Simulation summary

Crystal, Space group, System, Method, Remark, Result, experiment
BaPbBO3Br, "P3, trigonal", -2.4% isotropic strain within the (0001) plane, DFT-r2SCAN, without LO-TO splitting, highest-frequency Γ mode without LO–TO splitting 1242 cm-1, -
InSbS3, Cmc21, -, rVV10, without LO-TO splitting, highest-frequency Γ mode without LO–TO splitting 294 cm-1, -
hexagonal La2O3, "P-3m1, trigonal", +1.2% [0001]/[11-20] shear strain, DFT-HSE06, -, theoretical minimum direct band gap 5.404 eV, "La2O3 (C-form, Ia-3): optical gap 5.6 eV (film, onset of strong absorption, UV absorption edge)"
Cu3In, "I4/mmm, tetragonal", -, DFT-r2SCAN, -, intrinsic resistivity at 300 K 4.4 μΩ-cm, -
InTaO4, Cmmm, +1.5% biaxial strain in the (001) plane, DFT-r2SCAN, -, cell volume per atom 12.7 Å³/atom, unstrained InTaO4 (P2/c): volume 11.98 Å³/atom (diffraction)
HfTiMnIr, "P4mm, tetragonal", -, DFT-HSE06, -, theoretical band gap 0.00 eV, -
TiSTe, "P-3m1, trigonal", -3% isotropic strain within the (0001) plane, TM, -, density of states within about 0.2 eV of the Fermi energy 0.487 states/eV per atom, -
K2PbSnCl6, "R3, rhombohedral", -, r2SCAN+rVV10+SOC, -, electron effective mass 1.10 m0, -
Ba2Mg2O2SeTe, "P3m1, trigonal", -, DFT-r2SCAN, -, frequency of the lowest Γ-point optical mode (negative values denote imaginary frequencies) 47.89 cm-1; average high-frequency dielectric constant 4.246; zero-frequency electronic refractive index (directional average) 2.061; linear birefringence (e-ray index minus o-ray index) -0.115, -
ordered Cs2PtSTe0.5Se0.5, "Cm, monoclinic", pressurized to 4 GPa, DFT-PBEsol, -, cell volume per atom 27.8 Å³/atom, -
Sc2FeRuIn2, "Amm2, orthorhombic", uniaxial [100] strain of +3.6%, r2SCAN+rVV10, -, cell volume per atom 17.7 Å³/atom, -
AgHfPd, "P4/nmm, tetragonal", -, DFT-r2SCAN, -, theoretical band gap 0.00 eV, -
ordered HgSe0.8Te0.2, "R3m, rhombohedral", uniaxial [0001] strain of -1.2%, DFT-r2SCAN, -, frequency of the lowest Γ-point optical mode (negative values denote imaginary frequencies) 14.46 cm-1, -
YZrCu2, "Fm-3m, cubic", -, HISS, doubtful, polycrystalline P-wave velocity 4.497 km s⁻¹; v_t (polycrystal) 2.306 km s⁻¹; Debye temperature from elastic constants 286.0 K, -
Ag2TiSTe2, "Cmc21, orthorhombic", -, DFT-HSE06, "doubtful: the cells may differ in a second way, such as a distortion that only some of them made, so their differences needn't come from the stated change", direction-averaged hole mass m_h (harmonic mean) 0.266 m0, -
TiAu5, "Cmmm, orthorhombic", pressurized to 5 GPa, DFT-PBEsol, -, cell volume per atom 16.3 Å³/atom, -
RuRh2Zn, "Cmmm, orthorhombic", -, DFT-r2SCAN, -, heat of formation -0.06 eV per atom, -
ordered W0.75Mo0.25, "Cmmm, orthorhombic", cell parameters taken from W3Cr, r2SCAN-L, -, theoretical band gap 0.00 eV, -
ScSnSbTe4, "R3m, rhombohedral", -, r2SCAN+rVV10, -, frequency of the lowest Γ-point optical mode (negative values denote imaginary frequencies) 33.53 cm-1, -
Ca2ZrSnN4, P2/m, at 4 GPa, evGW0@PBEsol, -, theoretical minimum direct band gap 2.270 eV, -
BaPdPbSi2, I4mm, -, optB88-vdW, -, density of states within about 0.2 eV of the Fermi energy 0.387 states/eV per atom, -
Mo4RuAlN2, "P-6m2, hexagonal", -, DFT-PBEsol, -, frequency of the lowest Γ-point optical mode (negative values denote imaginary frequencies) 59.86 cm-1, -
CuAgAl2O4, "I-4, tetragonal", -, DFT-r2SCAN, doubtful: the gap is so narrow that the bands may be crossed or inverted, theoretical band gap 0.02 eV, -
Ag3Au3Zn4, C2/m, -, DFT-HSE06, -, theoretical band gap 0.00 eV, -